Calculated properties

According to r2SCAN meta-GGA, tetragonal CdSc2Ag [P4/mmm] has a volume of 20.9 Å³ per atom.

At the HSE06 hybrid DFT level, rhombohedral GdAuF6 [R-3] shows a volume of 19.1 Å³ per atom.

According to r2SCAN meta-GGA, orthorhombic Nb5Ni [Cmmm] (+2% biaxial strain parallel to (001)) has a volume of 17.1 Å³ per atom. In the lab, unstrained Nb5Ni (Fd-3m) shows a volume of 16.44 Å³/atom (diffraction).

At the DFT-LDA level, rhombohedral AgRhSe2 [R-3m] shows a volume of 18.1 Å³ per atom.